Measurements on Al0.5In0.5P (alloy, F-43m) find a smallest direct gap of 2.69 eV (film, 5 K). When InAlP2 (space group P3m1) (-2.25% uniaxial strain along [0001]) is calculated with TASK, the computed smallest direct gap is 2.619 eV. When ZnSb₂ (space group Pna2₁) is calculated with DFT-PBEsol (remark: without LO-TO splitting), the top optical phonon is 214 cm-1.